Computed values

| crystal | symmetry | system | functional | remark | result | observed |
|---|---|---|---|---|---|---|
| ordered In0.5Al0.5BN2 | Pm | - | LAK | - | calculated smallest valence-to-conduction band gap at the same k-point 2.942 eV | - |
| KBe2BO3F2 | R32 | - | GGA-PBEsol | - | calculated smallest valence-to-conduction band gap at the same k-point 6.175 eV | optical gap = 8.45 eV (UV absorption edge) |
| SrRu2P2 | I4/mmm | - | LDA | - | density of electronic states g(E) within roughly 0.4 eV on either side of the Fermi level 0.340 states/eV per atom | - |
| InSnSb | P3m1 | +1.5% axial strain in the [0001] direction | r²SCAN | - | lattice constant a 4.315 Å; lattice constant c 5.525 Å; density ρ 6.621 g cm⁻³; mean NN distance 3.023 Å; minimum distance from Sn to its nearest neighbors 2.976 Å; longest Sn bond length in the first coordination shell 3.208 Å | - |
| ordered Si0.5Sn0.5 | R3m | - | PET-OMAD-S (machine-learned potential) | - | mean atomic volume 26.9 Å³/atom | - |
| AlHBr | C2/m | on the lattice of InHBr | DD-r2SCANH | - | calculated smallest valence-to-conduction band gap at the same k-point 2.961 eV | - |
| CdI2-type SiS2 | P-3m1 | +1.5% biaxial strain in the (0001) plane | r2SCAN+D3(BJ) | - | calculated band gap 1.60 eV | - |
| YFeAl2 | Cmcm | - | PET-OMat-S (machine-learned potential) | - | K0 83 GPa | - |
| Ir2PdIn3 | P4/mmm | - | r²SCAN | - | calculated band gap 0.00 eV | - |
| RbAgPbF6 | P312 | - | GGA-PBEsol | - | Hill-averaged shear modulus GH 6.66 GPa; Hill Young's modulus EH 18.06 GPa; second-order elastic constant C11 38.57 GPa; second-order elastic constant C12 27.97 GPa; second-order elastic constant C13 14.73 GPa | - |
| Ag3Al5 | P-6m2 | - | GGA-PBEsol | - | second-order elastic constant C44 25.04 GPa; ν (Hill average) 0.328; polycrystalline longitudinal sound velocity 5.010 km/s; transverse elastic wave velocity in the polycrystal 2.536 km/s; Debye characteristic temperature from elastic data 333.8 K | - |
| HfMn3P2 | I4mm | - | r²SCAN | - | density ρ 8.169 g cm⁻³; mean NN distance 2.454 Å; lattice constant a 3.579 Å; lattice constant c 12.86 Å; average first-shell bond length around the Mn site 2.503 Å | - |
| ordered AlSi0.25Ge0.75P | Cm | -1% isotropic strain within the (001) plane | HSE | - | calculated band gap 1.25 eV | - |
| Mg4RhAu | P4/mmm | - | SCAN+rVV10 | - | enthalpy of formation -0.55 eV/atom | - |
| NbAl | Cmmm | - | WC | - | mean atomic volume 16.5 Å³/atom | - |
| Mg3BeN2O | P4/mmm | - | MACE-MPA-0+D3(BJ) (machine-learned potential) | - | Hill-averaged shear modulus GH 97.15 GPa; Hill Young's modulus EH 242.4 GPa; second-order elastic constant C11 330.1 GPa; second-order elastic constant C12 45.44 GPa; second-order elastic constant C13 71.88 GPa; second-order elastic constant C33 415.8 GPa | - |
| GeTiO4 | P2/c | - | HLE17 | - | calculated smallest valence-to-conduction band gap at the same k-point 2.614 eV | - |
| In2Ga2AlN5 | R3m | - | HLE16 | - | electron band mass 0.17 mₑ | - |
| BaCu2GeSe4 | I222 | +1.5% isotropic strain within the (001) plane | r²SCAN | without LO-TO splitting | highest Γ-point phonon frequency 271 cm⁻¹ | - |
| zinc blende magnesium selenide | F-43m | (111) plane strained biaxially by +2.25%, remaining dimensions unchanged | GGA-PBEsol | - | strain energy 8.623 meV atom⁻¹; avg. in-plane stress (+ = tension) 2.291 GPa | - |
| SrLiZn | P4/nmm | on the lattice of SrMgZn | GGA-PBEsol | - | density of electronic states g(E) within roughly 0.2 eV on either side of the Fermi level 0.827 states/eV per atom | - |
| Ag2InGaGeO6 | C2 | - | HSE | - | mean atomic volume 13.7 Å³/atom | - |
| ordered CaS0.25Se0.75 | Cmmm | - | r²SCAN | - | mean atomic volume 25.4 Å³/atom | - |
| RbNa4AuP2 | R-3m | - | r²SCAN | - | lowest zone-center optical phonon frequency (negative if imaginary) 46.68 cm⁻¹ | - |